DFT results

DFT-HSE06 gives In3LaY2 (space group P4/mmm) (remark: doubtful: it includes the strain energy of another functional's geometry) an enthalpy of formation of -0.6 eV/atom.
MACE-MPA-0 (machine-learned potential) predicts that K2CaCd2Te4 (space group C2/m) has a mean atomic volume of 36 Å3/atom.
MS-PBEl predicts that Mg4OP2 (space group I4/mmm) has an enthalpy of formation of -1.2 eV/atom.
rSCAN predicts that Heusler Fe2GaMn (remark: not the ground state) has a net spin moment of 1.9 μ_B/atom.
Hartree-Fock predicts that AgCl6IrK2 (space group P-3m1) (remark: without LO-TO splitting) has a top zone-centre optical mode of 316 cm⁻¹.
DFT-PBEsol gives CaF6MgRb2 (space group Fm-3m) a calculated bandgap energy of 6.9 eV.
DFT-HSE06 gives IrPt2Cu (space group Pmmm) (remark: without LO-TO splitting) a top zone-centre optical mode of 204 cm⁻¹.
DFT-r2SCAN gives Pt5Rh (space group C2/m) an enthalpy of formation of 0.0 eV/atom.
vdW-DF3-opt1 gives ordered SnS1.75Te0.25 (space group Pm) a mean atomic volume of 24 Å3/atom.
DFT-r2SCAN predicts that LiLuPdSn (space group F-43m) has a hole effective mass (harmonic mean over directions) of 0.207 m0.
DFT-HSE06 predicts that Al2Co3Ge (space group Cmmm) has a frequency of the lowest Γ-point optical mode (negative values denote imaginary frequencies) of 143.5 cm⁻¹.
DFT-PBEsol gives CdTe3Zn2 (space group Cmc21) (remark: doubtful) a static dielectric constant κ of 11.
DFT-HSE06 predicts that Co2CuAl (space group Fm-3m) has a D(E) averaged from about 0.2 eV below to about 0.2 eV above EF of 0.300 states/eV per atom, a near-EF spin polarization of -21.29 % and a largest local spin magnetic moment μ_spin of 1.882 μB.
DFT-r2SCAN predicts that MgPb3SSeTe2 (space group Pm) has a calculated Eg^dir of 1.413 eV.
DFT-r2SCAN gives TlAlMo2O8 (space group P-3m1) (remark: without LO-TO splitting) a top zone-centre optical mode of 1014 cm⁻¹.
HSE12 predicts that Ga2In2N3Sb (space group R3m) (P = 4 GPa) has a calculated bandgap energy of 0.0 eV.
DFT-r2SCAN gives AlC2Ta3 (space group P63/mmc) (+1% uniaxial strain parallel to [1-100]) a lattice parameter along the a axis of 3.109 Å, a cell length c of 19.15 Å, a volumetric mass density of 12.38 g/cm3, an average nearest-neighbor distance of 2.302 Å, a d_min(C–first shell) of 2.187 Å and a longest C–neighbour distance in the first coordination sphere of 2.221 Å. Measurements on unstrained AlC2Ta3 (P63/mmc) find a = 3.09, c = 19.16 Å and a density of 12.2 g/cm³ (theoretical density from lattice parameters).
DFT-PBEsol gives BaS2Sn (space group Pm) a transverse acoustic velocity vT in polycrystalline form of 2.135 km/s and a Debye temperature derived from elastic moduli of 235.6 K. Experimentally, BaS2Sn (monoclinic, P21/c) has a Debye temperature of 198 K (powder, calorimetric, heat capacity).
PBEsol+D3 predicts that Zn4Se3Te (space group Cm) has a mean atomic volume of 23 Å3/atom.
DFT-PBEsol gives high-temperature Ge3Ru2 (P = 3 GPa) (remark: without LO-TO splitting) a top zone-centre optical mode of 342 cm⁻¹.
DFT-PBEsol gives GeIn4S2SiTe4 (space group Amm2) (P = 1.5 GPa) a longest Si–neighbour distance in the first coordination sphere of 2.335 Å and a (V − V0)/V0 of -3.051 %.
r2SCAN+D3(BJ) predicts that H3LiOS (space group C2/m) has a calculated bandgap energy of 4.8 eV.
DFT-PBEsol predicts that B2Co2La (space group I4/mmm) (-3% isotropic strain within the (001) plane) has a D(E) averaged from about 0.2 eV below to about 0.2 eV above EF of 0.474 states/eV per atom, a Drude plasma energy ħω_p averaged over directions of 3.960 eV, an in-plane Drude plasma frequency of 3.724 eV, a ħω_p,c of 4.395 eV, an orientation-averaged ρλ product of 12.94 10⁻¹⁶ Ω m² and a bulk resistivity × MFP, basal plane of 14.16 10⁻¹⁶ Ω m².
rVV10 predicts that Ru2Co2Ni (space group P2/m) has a D(E) averaged from about 0.4 eV below to about 0.4 eV above EF of 1.279 states/eV per atom, a near-EF spin polarization of -30.11 % and a largest local spin magnetic moment μ_spin of 1.686 μB.